Simulation summary

In the lab, ZnS (cubic, F-43m) at ambient pressure shows a hole mobility of 0.001 m²/(V s), or 10 cm²/(V s) (298 K). In the lab, ZnS (phase not stated) at ambient pressure shows an electron mobility of 180 cm²/(V s) (300 K, high purity) and a hole mobility of 10 cm²/(V s) (single crystal, 300 K). In the lab, ZnS (wurtzite, P63mc) at ambient pressure shows an electron mobility of 165 cm²/(V s) (along c, drift mobility). In the lab, ZnS (α, wurtzite, P63mc) at ambient pressure shows an electron mobility of 165 cm²/(V s) (in the basal plane). 2H-ZnS (at 4 GPa) was studied in PBEsol on HSE06 bands + spin-orbit coupling, where its spherically averaged electron mobility μn (300 K) equals 501.6 cm²/Vs, its electron mobility perpendicular to the c axis at 300 K equals 498.7 cm²/Vs, its mobility of electrons parallel to the c axis at T = 300 K equals 507.4 cm²/Vs, its one-third of the trace of the hole mobility tensor at 300 K equals 50.44 cm²/Vs, its hole drift mobility μp (⊥ c, T = 300 K) equals 57.26 cm²/Vs and its μh (∥ c, 300 K) equals 36.81 cm²/Vs. Within PBEsol, hexagonal VNbC2 (#187) is found to have an incompressibility of 250 GPa. In experiments on unstrained GaP0.5As0.5 (alloy, F-43m), the band gap is 2.0 eV (300 K). Within GW (G₀W₀@PBE), CuAu-ordered GaP0.5As0.5 (+2.25% biaxial strain in the (001) plane) is found to have a calculated Eg of 1.49 eV. In experiments on SiC (cubic, beta, F-43m), the formation enthalpy is -65.3 kJ/mol (298.15 K). Within PBEsol, 8H-SiC (started as P63mc (form 2)) is found to have an E_form of -0.27 eV/atom. Within PBE, hexagonal WC (P-6m2) (+2.4% uniaxial strain along [0001], other dimensions held) is found to have a DOS within ~0.2 eV of EF of 0.138 states/eV per atom, an unscreened plasma energy averaged over polarisation directions of 3.024 eV, an ωp (basal plane) of 2.792 eV, a Drude plasma energy ħω_p along the c axis of 3.441 eV, a ρ0λ averaged over transport directions of 29.31 10⁻¹⁶ Ω m² and a bulk resistivity × MFP, basal plane of 32.18 10⁻¹⁶ Ω m². Within PBE, Ti2Mg (P63/mmc) is found to have a DOS within ~0.2 eV of EF of 1.548 states/eV per atom, a spin polarization near the Fermi level of -15.28 % and a largest on-site spin moment of 0.621 Bohr magnetons. Within PET-MAD-S 1.6 (machine-learned potential), rhombohedral ordered Mo0.5W0.5C (#166) is found to have a cell volume per atom of 10.4 A^3/atom. T2-MgAl2C2 (+1% uniaxial strain along [11-20]) was studied in PBEsol, where its polycrystalline shear modulus in the Voigt-Reuss-Hill approximation equals 93.70 GPa, its VRH Young's modulus equals 228.4 GPa, its elastic strain energy equals 0.841 meV atom⁻¹, its applied uniaxial stress (σ > 0 for tension) equals 2.480 GPa and its νH equals 0.219.